DFT results

[r²SCAN+rVV10] Cu1 K2 Nb1 Se4 [Fddd]: density = 4.02 g/cm³, cohesive energy = 4.03 eV/atom
[r2SCAN] YO [Fm-3m]: density = 6.32 g/cm³, energy above competing phases = 233 meV/atom, cohesive energy = 6.47 eV/atom, states at Fermi level = 0.39 per eV per atom
[r2SCAN] Hf1 Zr2 [C2/m]: volume = 23.1 Å³/atom
[a learned potential, which relaxed it where DFT didn't] Ba1 Ge2 V2 [I4/mmm]: volume, as a learned potential alone relaxes it = 21.65 Å³ per atom, formation energy, as a learned potential alone relaxes it = -0.280 eV per atom, energy above rivals, as a learned potential alone relaxes it = 232 meV per atom
[HSE06] Ag1 Te1 Tl1 [Pnma]: computed band gap = 1.08 eV
[r2SCAN] Ag2 Hf1 S3 [Cmce], neutral V(Ag) defect: change of the net moment by a vacancy = 0.00 μB
[r²SCAN+rVV10] chalcopyrite MgSiP2: formation energy = -0.52 eV/atom
[r²SCAN+rVV10] B2 Ca1 Rh2 [Fddd]: volume = 14.3 Å³/atom; vs measured: volume = 14.29 Å³/atom (diffraction)
[r2SCAN] HfO2: polar orthorhombic HfO2 with 2 La and 2 H added, and 2 Hf and 1 O removed, in charge state −2, structure d4f65c: energy from the start = -5.27 eV
[r2SCAN] Ga2 Ge5 Ir3 [I4/mmm]: formation energy = -0.36 eV/atom
[PBE] Si(O)–Si dimer terminated by H3C (left) and Cl (right) at a strain of +1.5%: strain and crowding energy = 0.95 eV per dimer
[the study of adsorption in HSE06 (starting from r²SCAN's structures)] delafossite CuRhO2(01-12) surface [R-3m]: adsorption energy of CO by HSE06 = -1.67 eV
[r2SCAN] Cl32 Cu7 Ga7 Hg2 [P1]: formation energy = -1.04 eV/atom
[r²SCAN+rVV10] Au1 La1 Si1 [P-6m2]: net magnetic moment = 0.05 μB/atom
[vdW-DF-cx] Cl1 S1 Sm1 [Pmmn]: formation energy = -2.26 eV/atom
[r²SCAN+rVV10] H1 Ra1 Sb1 Yb1(001) surface [P4/nmm]: work function = 1.71 eV
[VASP (r²SCAN)] strained Si (ε = +0.42%) doped to N_Ga = 1.5 × 10¹³ cm⁻³: binding energy = 41.7 meV, freeze-out temperature = 50.5 K
[r2SCAN] C1 Si2 U1 W2 [P4/mmm] (remark: the magnetic order is undecided): net magnetic moment = 0.37 μB/atom
[r2SCAN] Ag1 Cu2 Pd2 Y1(110) surface [Imm2]: surface energy = 1.55 J/m2
[PBE] LaRhSi [P4/nmm]: net magnetic moment = 0.00 μB/atom
[r2SCAN] Mg1 O6 Pb2 W1 [Pnma]: electronic permittivity by r2SCAN = 5.42
[band alignment in G0W0 (on r²SCAN's bands)] Ba3 Br2 Ga2 O5(001) surface [I4/mmm]: ionisation energy by G0W0 = 7.86 eV, electron affinity by G0W0 = 4.95 eV
[r2SCAN] Os1 Ta2(110) surface [I4/mmm]: surface energy = 2.78 J/m2
[PBE] La2IrAg [Fm-3m]: density = 9.53 g/cm³, energy above competing phases = 80 meV/atom, cohesive energy = 5.03 eV/atom, states at Fermi level = 0.81 per eV per atom